Computed values

Task: estimate the r2SCAN meta-GGA result for TaNiPtZn (space group F222, No. 22).
Answer: mass per unit volume 14.56 g/cm³, mean distance to the closest neighbouring atom 2.672 Å and mean Ni–neighbor distance (12 nearest neighbors) 2.733 Å

Task: estimate the DFT (PBEsol) result for V₃S₃SeTe₂ (space group Cm, No. 8) (in the Mo₃S₃SeTe₂ lattice).
Answer: magnetic moment 0.3 μB/atom

Task: estimate the evGW0@r2SCAN result for Na₂CdZnF₆ (space group Fm3̄m, No. 225).
Answer: calculated smallest direct gap 7.043 eV

Q: What does DFT (PBEsol) give for Li₂Al₂S₃Se (space group C2, No. 5)?
A: The polycrystalline shear wave velocity is 2.853 km s⁻¹ and the elastic-constant Debye temperature TD is 347.9 K.

Q: What does rev-vdW-DF2 give for Hf₄C₂SbTe (space group P6̄m2, No. 187)?
A: The cell volume per atom is 18 A^3/atom.

Q: What does DFT (PBEsol) give for Au6InSn (space group P-6m2)?
A: The density of states within about 0.2 eV of the Fermi energy is 0.338 states/eV per atom.

Task: estimate the r2SCAN meta-GGA result for InGa₄As₂Sb₃ (space group Imm2, No. 44) (under biaxial strain of +2% in the (001) plane, other dimensions fixed).
Answer: strain-induced change in total energy 8.375 meV per atom and average in-plane stress (tensile positive) 2.327 GPa

Q: What does r2SCAN+rVV10 give for WPt₃ (space group P6₃/mmc, No. 194)?
A: The formation energy from the elements is -0.2 eV atom⁻¹.

Q: What does WC give for Hf2TiNi (space group P4mm)?
A: The density of states within about 0.2 eV of the Fermi energy is 0.955 states/eV per atom and the mean Fermi speed is 2.646 10⁵ m/s.

Q: What does HISS give for LaCuOTe (space group P4/nmm) (on the lattice of AcCuOTe)?
A: The calculated smallest direct gap is 2.780 eV.
When unstrained LaCuOTe (P4/nmm) is measured, the band gap is 2.4 eV (powder, optical measurement).

Task: estimate the GFN1-xTB (tight binding) result for InB₃N₄ (space group P4̄3m, No. 215).
Answer: cell volume per atom 8 A^3/atom

Task: estimate the HSE06 hybrid DFT result for Ba₂LaS₃ (space group P3̄m1, No. 164) (in the Ca₂LaS₃ lattice).
Answer: calculated electronic band gap 0.0 eV

Q: What does HISS+SOC give for TaMoN (space group P4/nmm, No. 129)?
A: The calculated electronic band gap is 0.0 eV.

Q: What does PET-OMat-S (machine-learned potential) give for TiTa₂Mn₃ (space group P4/mmm, No. 123) (remark: without LO-TO splitting)?
A: The highest-frequency Γ mode without LO–TO splitting is 315 1/cm.

Q: What does HSE12s give for LaAuGa₆ (space group P4/mmm, No. 123) (external pressure of 20 GPa)?
A: The density of states within about 0.2 eV of the Fermi energy is 0.166 states/eV per atom.

Task: estimate the PET-OMat-S (machine-learned potential) result for MgZn₃Se₄ (space group Pm, No. 6).
Answer: K0 53 GPa

Task: estimate the TASK result for B2NP (space group P-4m2).
Answer: calculated smallest direct gap 0.758 eV

Q: What does r2SCAN meta-GGA give for TaTiN2 (space group Pmn21)?
A: The mass per unit volume is 8.466 g/cm³, the mean distance to the closest neighbouring atom is 1.978 Å, the lattice constant a is 3.155 Å, the b lattice parameter is 5.593 Å, the lattice parameter c is 5.710 Å and the ⟨d⟩ from the Ti site to its 4 NNs is 1.997 Å.

Q: What does PET-OMat-S (machine-learned potential) give for Cd₄Zn₂Se₅Te (space group P3m1, No. 156) (external pressure of 1 GPa)?
A: The cell volume per atom is 28 A^3/atom.

Task: estimate the r2SCAN+D3(BJ) result for KGaSSe (space group R3m, No. 160) (in the TlGaSSe lattice) (remark: without LO-TO splitting).
Answer: highest-frequency Γ mode without LO–TO splitting 288 1/cm

Task: estimate the TPSS result for Mg2AsP7 (space group P1).
Answer: harmonic average of the effective mass of holes over crystal directions 0.360 m₀ and enthalpy of mixing ΔH_mix from the P21/c end members MgP₄ and MgAs₄ 13.52 meV per atom

Task: estimate the DFT (PBEsol) result for Be4IrIn (space group F-43m) (on the lattice of Be4IrAl).
Answer: calculated smallest direct gap 1.177 eV

Task: estimate the rev-vdW-DF2 result for La₃PAs₂ (space group Immm, No. 71) (remark: without LO-TO splitting).
Answer: highest-frequency Γ mode without LO–TO splitting 230 1/cm

Q: What does DFT-LDA give for BSi₂P (space group I4̄2d, No. 122) (-1.2% [100] uniaxial strain)?
A: The cell volume per atom is 15 A^3/atom.